Simulation summary

Ca4Sn2SeS7 (space group Pm) | DFT (r2SCAN) | lowest zone-centre optic mode frequency (negative when imaginary) 59.20 cm^-1
tetragonal ordered PbS₀.₅Se₀.₅ (space group I4₁/amd) | BEEF-vdW | E_f -0.6 eV atom⁻¹
monoclinic CaZrHf₂O₇ (space group C2), -1% biaxial strain in the (001) plane | r2SCAN+rVV10 | E_strain 1.820 meV per atom | average in-plane stress (tensile positive) -1.954 GPa
tetragonal LuScCu₂O₂S₂ (space group P4mm) | rSCAN (remark: doubtful: it includes the strain energy of another functional's geometry) | E_f -2.1 eV atom⁻¹
tetragonal W₂RhCu (space group I4/mmm) | MACE-MPA-0 (machine-learned potential) | lowest zone-centre optic mode frequency (negative when imaginary) 101.4 cm^-1
orthorhombic ordered Hf₂Nb₂Al₀.₅In₀.₅ (space group Cmmm) | hybrid DFT (HSE06) | theoretical band gap 0.0 eV
RbCs2OCl (space group P4/mbm) | DFT (r2SCAN) | average electron effective mass 0.41 m0
tetragonal SrRhSn (space group P4/nmm) | hybrid DFT (HSE06) | bulk modulus B 53 GPa
V6IrNi (space group Pm-3) | DFT-LDA | cell volume per atom 12 Å^3/atom
PdSe2 (space group Pbca), +1% uniaxial strain along [100] | DFT (r2SCAN) | cell volume per atom 20 Å^3/atom [experimental value: unstrained PdSe2 (Pbca): volume 21.20 Å³/atom (diffraction)]
As2Se3 (space group P-3m1), at 4 GPa | HSE12s | theoretical lowest direct bandgap 0.664 eV [experimental value: As2Se3 (phase not stated) at ambient pressure: smallest direct gap 2.0 eV (single crystal, 300 K, optical absorption)]
tetragonal Ca₃Al₂O₆ (C3A) (space group I4/mmm) | DFT (r2SCAN) | cell volume per atom 11 Å^3/atom [experimental value: Ca3Al2O6 (Pm-3m): volume 13.43 Å³/atom (diffraction)]
tetragonal TiAuZn (space group P4mm) | PET-OMat-S (machine-learned potential) | cell volume per atom 16 Å^3/atom
cubic LiZrRuAs (space group F4̄3m) | PET-OMAD-S (machine-learned potential) | bulk modulus B 144 GPa
rhombohedral ordered Mg₀.₅Cd₀.₅O (space group R3m), at 4 GPa | DFT-LDA | cell volume per atom 13 Å^3/atom
tetragonal K₂AlH₅ (space group P4/mmm) | SevenNet-0 (machine-learned potential) | E_f -0.3 eV atom⁻¹
tetragonal NaZnAsO₄ (sodium zinc arsenate) (space group I4̄), +2% uniaxial strain along [100] | DFT (r2SCAN) | E_strain 0.570 meV per atom | tension-positive uniaxial stress 0.652 GPa
TaNb2Sb3 (space group Imm2), at 3 GPa | DFT (r2SCAN) (remark: without LO-TO splitting) | highest Γ-point phonon frequency 245 cm^-1
trigonal ordered Mg₀.₂₅Cd₀.₇₅Se₀.₂₅Te₀.₇₅ (space group P3m1), +0.75% uniaxial strain along [11-20] | hybrid DFT (HSE06) | mean ε_trans -0.251 %
tetragonal ordered YOCl₀.₅I₀.₅ (space group P4mm), on the lattice of La2O2ClI | mBEEF (remark: doubtful: it relaxed to a cell whose proportions differ from the given one's by over 8%) | theoretical lowest direct bandgap 4.255 eV
tetragonal Sr₂Ir₂AlSi (space group P4mm), -3% biaxial strain in the (001) plane | HSE12 | near-Fermi-level density of states (DOS, window half-width ≈ 0.2 eV) 0.502 states/eV per atom
monoclinic ordered Cd₀.₆Zn₀.₄Se₀.₈Te₀.₂ (space group Cm) | DFT (PBEsol) | cell volume per atom 27 Å^3/atom
CuAu (space group P6/mmm) | SOGGA | lowest zone-centre optic mode frequency (negative when imaginary) -53.64 cm^-1
tetragonal Ca₄IrRhAg₂N₂ (space group I4/mmm) | rSCAN | near-Fermi-level density of states (DOS, window half-width ≈ 0.4 eV) 0.372 states/eV per atom
zinc aluminate spinel, -2% biaxial strain in the (110) plane | SCAN0 | theoretical band gap 7.2 eV
monoclinic AcLaTl₂Se₄ (space group P2/m) | SG4 | E_f -1.4 eV atom⁻¹
B3 beryllium monosulfide, -2% biaxial strain in the (110) plane | mBEEF | E_strain 8.814 meV per atom | average in-plane stress (tensile positive) -4.885 GPa
triclinic AgInSnTe₃Se (space group P1) | DFT (r2SCAN) | average electron effective mass 0.13 m0
Zn5S3Te2 (space group R3m) | Stillinger-Weber (force field) | bulk modulus B 104 GPa
tetragonal Sc₂NiPtSb₂ (space group P4̄m2) | r2SCAN50 (remark: doubtful: it includes the strain energy of another functional's geometry) | mixing enthalpy with respect to F4̄3m ScPtSb and F4̄3m ScNiSb 19.61 meV per atom
Ru5Ge (space group P2/m), +2% uniaxial strain along [010] | DFT (r2SCAN) | lowest zone-centre optic mode frequency (negative when imaginary) 45.96 cm^-1
triclinic CuGeF₆ (space group P1̄), -1.5% biaxial strain in the (001) plane, other dimensions held | hybrid DFT (HSE06) | lowest zone-centre optic mode frequency (negative when imaginary) 101.4 cm^-1